{"formula": "Bi1 Ca2 S1", "sg": "R-3m, No. 166", "case": "S-site O, substitution level 1/7", "xc": "MACE-MPA-0 (machine-learned potential)", "energy of substitution [eV]": -1.45}
{"formula": "Hg1 Mg3 Te8 Zn4", "sg": "P3m1, No. 156", "case": "Zn-site Cu (site 1 of 4), substitution level 1/12", "xc": "PET-OMat-S (machine-learned potential)", "energy of substitution [eV]": 1.04}
{"formula": "Cd5 S2 Se4 Zn1", "sg": "Cm, No. 8", "xc": "HSE06", "calculated maximum gap around the Fermi energy [eV]": 1.760, "calculated E_LUMO − E_HOMO [eV]": 1.760}
{"formula": "La2Ni2AsP", "sg": "P-6m2", "case": "neutral Ni vacancy (next to 3 As), 24-atom cell, from the pure elements", "xc": "PET-OMat-S (machine-learned potential)", "formation energy [eV]": 0.56}
{"formula": "Ru2RhNi2Al5", "sg": "P4mm", "case": "(110) surface, 8.4 Å film", "xc": "HSE06", "remark": "doubtful: it includes the strain energy of another functional's geometry", "surface energy σ [J/m2]": 2.15}
{"formula": "Hf3 Mo1 Ru2 (110) surface", "sg": "P4/mmm, No. 123", "case": "film 4.5 angstroms in thickness", "xc": "optB88-vdW", "work function Φ [eV]": 4.22}
{"formula": "Mg4 S1 Te3", "sg": "Cm, No. 8", "xc": "PET-OMAD-S (machine-learned potential)", "transverse wave speed cT in a polycrystalline solid [km/s]": 1.839, "Debye temperature from elastic constants [K]": 197.8}
{"formula": "Cu1 Ge1 Hf2", "case": "(010)-oriented film, ~8 Å thick, indexed on the ordered crystal's axes", "xc": "WC", "average DOS within approximately ±0.2 eV of the Fermi level [states/eV per atom]": 0.749}
{"formula": "Au1 Cu2 Sn3", "sg": "R-3, No. 148", "xc": "PBEsol", "lowest Γ-point phonon frequency excluding acoustic modes (imaginary reported as negative) [cm⁻¹]": 58.56}
{"formula": "Mo3 Ti2", "sg": "R-3m, No. 166", "xc": "PBEsol", "volume per atom [Å³/atom]": 15.3}
{"formula": "S1 Se10 Te1 Zr6", "sg": "P1, No. 1", "xc": "r2SCAN+rVV10", "mean nearest-neighbour (NN) distance of tellurium for a coordination number of 3 [angstrom]": 2.898}
{"formula": "Se2 V1", "sg": "P-6m2, No. 187", "case": "atomically thin sheet, 3 layers thick", "lab value": "Se2 V1 (P-3m1): work function = 5 eV (film, 1 layer, 300 K, synchrotron photoemission)", "xc": "rVV10", "work function Φ [eV]": 5.47}
{"formula": "N2 O1 Zr2 (010) surface", "sg": "C2/m, No. 12", "case": "film 8.5 angstroms in thickness", "xc": "PBEsol", "calculated energy band gap [eV]": 1.26}
{"formula": "Mo2 Ta1 V1 W4", "sg": "P-4m2, No. 115", "case": "Ta-site Zr, substitution level 1/4", "xc": "r2SCAN+SOC", "energy of substitution [eV]": 0.83}
{"formula": "C4 Ge7 Si3", "sg": "Cm, No. 8", "xc": "LDA", "average DOS within approximately ±0.4 eV of the Fermi level [states/eV per atom]": 0.155}
{"formula": "CaMgAg2Au3", "sg": "C2", "xc": "r2SCAN", "mass density [g/cm3]": 10.59, "mean nearest-neighbor separation [angstrom]": 2.807, "lattice constant a [angstrom]": 5.391, "b [angstrom]": 10.08, "unit-cell parameter c [angstrom]": 5.632, "lattice angle β of the conventional cell [deg]": 116.8}
{"formula": "HfZr2Pt3Al3", "sg": "Amm2", "xc": "HSE06", "remark": "doubtful: it includes the strain energy of another functional's geometry", "E_f [eV/atom]": -1.20}
{"formula": "Mo1 Pt4 W1 (110) surface", "sg": "P4/mmm, No. 123", "case": "film 3.9 angstroms in thickness", "xc": "PBEsol", "surface energy σ [J/m2]": 2.72}
{"formula": "CoCu2Al4", "sg": "R-3m", "xc": "EAM (force field)", "remark": "doubtful: it relaxed to a cell whose proportions differ from the given one's by over 8%", "polycrystalline shear modulus in the Voigt-Reuss-Hill approximation [GPa]": 35.61, "Hill-averaged Young's modulus [GPa]": 95.12, "single-crystal elastic constant C11 [GPa]": 151.7, "single-crystal elastic constant C12 [GPa]": 71.68, "single-crystal elastic constant C13 [GPa]": 63.92, "single-crystal elastic constant C33 [GPa]": 164.8}
{"formula": "Ba2 Bi4 Ca1 Pd3", "sg": "P-4m2, No. 115", "case": "neutral Pd-on-Bi antisite (site 2 of 3), 30-atom supercell, elemental reference states", "xc": "HSE06", "remark": "doubtful: it includes the strain energy of another functional's geometry", "formation energy [eV]": 0.76}
{"formula": "Na2 Pt1 S2 (010) surface", "sg": "Immm, No. 71", "case": "film 6.6 angstroms in thickness", "xc": "rev-vdW-DF2", "remark": "doubtful: it includes the strain energy of another functional's geometry", "surface energy σ [J/m2]": 0.42}
{"formula": "Au1 In2 Pd1 (110) surface", "sg": "P4/mmm, No. 123", "case": "film 7.0 angstroms in thickness", "xc": "r2SCAN", "surface energy σ [J/m2]": 0.60}
{"formula": "BaCu2Si", "sg": "C2/m", "xc": "PBEsol", "volume per atom [Å³/atom]": 20.6}
{"formula": "2H-SiC", "case": "Si-site vanadium, substitution level 1/18", "xc": "r2SCAN", "lattice constant a [angstrom]": 3.088, "unit-cell parameter c [angstrom]": 5.054, "⟨d⟩ from the doped site to its 4 NNs [angstrom]": 1.971, "volumetric strain based on volume per atom [%]": 1.013}
{"formula": "Al3 Ga2 P5", "sg": "Cm, No. 8", "xc": "LDA", "optical absorption threshold at 10 per micron [eV]": 2.962, "R at 589 nm [%]": 31.38, "RI at 589 nm": 3.547, "589 nm extinction coefficient": 0.008, "RI at 193 nm": 1.190, "193 nm extinction coefficient": 2.761}
{"formula": "Cl1 H1 S1 Zr1", "sg": "R3m, No. 160", "case": "atomically thin sheet, layer count 1", "xc": "mBEEF", "remark": "doubtful: it includes the strain energy of another functional's geometry", "E_f [eV/atom]": -1.43}
{"formula": "Ag2 Ga1 In1 Te4", "sg": "I-42m, No. 121", "xc": "PET-OMat-S (machine-learned potential)", "bulk elastic modulus [GPa]": 38}
{"formula": "Hf2 N6 Sc3 Zr1", "sg": "C2/m, No. 12", "case": "Sc-site Bi (site 2 of 2), substitution level 1/12", "xc": "MACE-MPA-0 (machine-learned potential)", "energy of substitution [eV]": 8.17}
{"formula": "CdCN2", "sg": "R-3m", "case": "Sr substituting for Cd, 1 in 13", "xc": "PBEsol+D3", "calculated maximum gap around the Fermi energy [eV]": 2.422, "calculated E_LUMO − E_HOMO [eV]": 2.422}
{"formula": "Fe7Co", "sg": "Fmmm", "case": "(110) surface, 7.9 Å film", "xc": "EAM (force field)", "surface energy σ [J/m2]": 1.35}
{"formula": "scheelite LuVO₄", "case": "Lu-site Y, substitution level 1/4", "xc": "HSE06", "energy of substitution [eV]": -0.31}
{"formula": "Pt1 Te1 Y2", "case": "(11-20)-oriented film, thickness ≈ 10 Å, indices referred to the ordered cell, Ir substituted for the outermost Pt", "xc": "HSEsol+SOC", "calculated energy band gap [eV]": 0.00}